First-principles data

We ran r²SCAN on ordered Hg₀.₅Zn₀.₅Se (Cm) (at 1 GPa) and found that its lattice constant a is 13.76 Å, its lattice constant b is 4.133 Å, its lattice constant c is 7.253 Å, its density is 6.919 g/cm³, its mean distance to the nearest neighbour is 2.494 Å and its shortest distance from Hg to its first shell of neighbours is 2.647 Å. We ran r2SCAN+D3(BJ) on BiAsSe (C2/m) and found that its lattice constant a is 5.751 Å, its lattice constant b is 5.662 Å, its lattice constant c is 10.12 Å, its density is 7.314 g/cm³, its mean distance to the nearest neighbour is 2.670 Å and its β of the conventional cell is 90.25 °. When CdZnHg2STe3 (Amm2) (-1.6% biaxial strain in the (001) plane) is calculated with r²SCAN, the lattice constant a is 4.371 Å, the lattice constant b is 8.754 Å, the lattice constant c is 12.85 Å, the density is 6.715 g/cm³, the mean distance to the nearest neighbour is 2.604 Å and the shortest distance from Te to its first shell of neighbours is 2.607 Å. When C2H2O4 (P21/c) (at 3 GPa) is calculated with r2SCAN+D3(BJ), the lattice constant a is 5.213 Å, the lattice constant b is 5.550 Å, the lattice constant c is 5.114 Å, the density is 2.282 g/cm³, the mean distance to the nearest neighbour is 1.120 Å and the shortest distance from O to its first shell of neighbours is 1.017 Å. Experiment gives C2H2O4 (P21/c) a = 5.317, b = 5.944, c = 5.399 Å (single crystal, 156 K, single-crystal X-ray diffraction, on the paper's own axes). When alpha-SnWO₄ (+1.5% biaxial strain in the (001) plane) is calculated with HSE, the lattice constant a is 5.734 Å, the lattice constant b is 11.88 Å, the lattice constant c is 4.979 Å, the density is 7.177 g/cm³, the mean distance to the nearest neighbour is 1.883 Å and the shortest distance from Sn to its first shell of neighbours is 2.190 Å. When SnWO4 (Pnna) is measured, a = 5.627, b = 11.649, c = 4.997 Å (diffraction, on the paper's own axes). When ScGe₂NbO₈ (I-4) is calculated with r²SCAN, the lattice constant a is 4.794 Å, the lattice constant c is 10.47 Å, the density is 5.676 g/cm³ and the mean distance to the nearest neighbour is 1.823 Å. We ran r2SCAN+D3(BJ) on Ga₅InTe₃Se₃ (Cm) (+2% uniaxial strain along [010]) and found that its lattice constant a is 16.98 Å, its lattice constant b is 4.046 Å, its lattice constant c is 10.36 Å, its density is 5.211 g/cm³, its mean distance to the nearest neighbour is 2.512 Å and its shortest distance from In to its first shell of neighbours is 2.606 Å. When CuSrSeF (P4/nmm) (-1% uniaxial strain along [110]) is calculated with HSE, the lattice constant a is 4.057 Å, the lattice constant c is 8.927 Å, the density is 5.631 g/cm³, the mean distance to the nearest neighbour is 2.504 Å, the shortest distance from F to its first shell of neighbours is 2.479 Å and the longest distance from F to its first shell of neighbours is 2.479 Å. Experimentally, unstrained CuSrSeF (P4/nmm) has a = 4.063, c = 8.842 Å (diffraction). When ordered BeSe₀.₄Te₀.₆ (I-4m2) is calculated with r²SCAN, the lattice constant a is 3.871 Å, the lattice constant c is 27.20 Å, the density is 4.771 g/cm³ and the mean distance to the nearest neighbour is 2.354 Å. We ran HSE on MgZn3Se2Te2 (P3m1) and found that its lattice constant a is 4.226 Å, its lattice constant c is 14.01 Å, its density is 4.856 g/cm³, its mean distance to the nearest neighbour is 2.553 Å, its shortest distance from Te to its first shell of neighbours is 2.630 Å and its longest distance from Te to its first shell of neighbours is 2.793 Å. When delafossite CoPdO₂ (R-3m) (-0.75% uniaxial strain along [1-100]) is calculated with r²SCAN, the lattice constant a is 2.812 Å, the lattice constant c is 17.77 Å, the density is 8.038 g/cm³, the mean distance to the nearest neighbour is 1.916 Å, the shortest distance from Pd to its first shell of neighbours is 2.000 Å and the longest distance from Pd to its first shell of neighbours is 2.000 Å. When unstrained CoPdO2 (3R delafossite, R-3m) is measured, a = 2.83, c = 17.745 Å (powder X-ray diffraction). When Mg2CdSc6In3 (C2/m) is calculated with r²SCAN, the lattice constant a is 10.67 Å, the lattice constant b is 6.487 Å, the lattice constant c is 7.767 Å, the density is 4.806 g/cm³, the mean distance to the nearest neighbour is 3.104 Å and the β of the conventional cell is 94.67 °. When cesium telluride (Cs₂Te) (Pnma) is calculated with r²SCAN, the lattice constant a is 9.406 Å, the lattice constant b is 5.850 Å, the lattice constant c is 11.61 Å, the density is 4.091 g/cm³, the mean distance to the nearest neighbour is 3.810 Å and the mean distance from Cs to its 4 nearest neighbours is 3.920 Å. When it is measured, a = 9.512, b = 5.838, c = 11.748 Å (on the paper's own axes) and the density is 4.3 g/cm³ (pycnometric). We ran GGA-PBEsol on HfTaN2 (P-3m1) and found that its lattice constant a is 2.980 Å, its lattice constant c is 5.802 Å, its density is 14.42 g/cm³ and its mean distance to the nearest neighbour is 2.237 Å. When Sn2O3 (P21/c) (-2.25% biaxial strain in the (001) plane) is calculated with r²SCAN, the lattice constant a is 7.234 Å, the lattice constant b is 5.281 Å, the lattice constant c is 7.784 Å, the density is 6.952 g/cm³, the mean distance to the nearest neighbour is 2.060 Å and the shortest distance from Sn to its first shell of neighbours is 2.026 Å. When Y₃Ag₂In intermetallic (P4/mmm) is calculated with r²SCAN, the lattice constant a is 3.644 Å, the lattice constant c is 11.19 Å, the density is 6.675 g/cm³ and the mean distance to the nearest neighbour is 3.157 Å. We ran r²SCAN on ordered Mg₀.₅Cd₀.₅Se (P-4m2) and found that its lattice constant a is 4.279 Å, its lattice constant c is 6.007 Å, its density is 4.449 g/cm³, its mean distance to the nearest neighbour is 2.594 Å and its shortest distance from Cd to another atom is 2.656 Å. We ran r²SCAN on Al6P2AsSb3 (P3m1) and found that its lattice constant a is 4.129 Å, its lattice constant c is 20.48 Å, its density is 3.647 g/cm³, its mean distance to the nearest neighbour is 2.488 Å, its shortest distance from As to its first shell of neighbours is 2.471 Å and its longest distance from As to its first shell of neighbours is 2.505 Å. When ordered In₀.₆Ga₀.₄P₀.₈As₀.₂ (Imm2) (-1% biaxial strain in the (001) plane) is calculated with HSE, the lattice constant a is 4.023 Å, the lattice constant b is 4.032 Å, the lattice constant c is 29.29 Å, the density is 4.773 g/cm³, the mean distance to the nearest neighbour is 2.458 Å and the shortest distance from In to its first shell of neighbours is 2.528 Å. When SnScSbTe₄ (R3m) (+1% uniaxial strain along [0001]) is calculated with r2SCAN+rVV10, the lattice constant a is 4.261 Å, the lattice constant c is 42.15 Å, the density is 5.982 g/cm³, the mean distance to the nearest neighbour is 2.979 Å, the shortest distance from Sc to its first shell of neighbours is 2.882 Å and the longest distance from Sc to its first shell of neighbours is 3.042 Å. When K₂NaBi intermetallic (P6₃/mmc) is calculated with HSE, the lattice constant a is 5.726 Å, the lattice constant c is 11.22 Å, the density is 3.231 g/cm³, the mean distance to the nearest neighbour is 3.496 Å, the shortest distance from K to its first shell of neighbours is 3.685 Å and the longest distance from K to its first shell of neighbours is 3.827 Å. We ran r²SCAN on Mg4ZnO5 (R-3m) (-0.8% biaxial strain in the (0001) plane) and found that its lattice constant a is 2.955 Å, its lattice constant c is 36.59 Å, its density is 4.367 g/cm³, its mean distance to the nearest neighbour is 2.091 Å, its shortest distance from Mg to its first shell of neighbours is 2.079 Å and its longest distance from Mg to its first shell of neighbours is 2.094 Å. We ran r²SCAN on La2AgAuIn2Ga4 (C2) and found that its lattice constant a is 6.235 Å, its lattice constant b is 11.35 Å, its lattice constant c is 6.272 Å, its density is 8.168 g/cm³, its mean distance to the nearest neighbour is 2.726 Å and its β of the conventional cell is 90.99 °. We ran r²SCAN on radium strontium selenide (RaSr₂Se₃) (P-3m1) (+1% biaxial strain in the (11-20) plane) and found that its lattice constant a is 4.589 Å, its lattice constant c is 11.35 Å, its density is 5.162 g/cm³, its mean distance to the nearest neighbour is 3.208 Å, its shortest distance from Se to its first shell of neighbours is 3.175 Å and its longest distance from Se to its first shell of neighbours is 3.386 Å.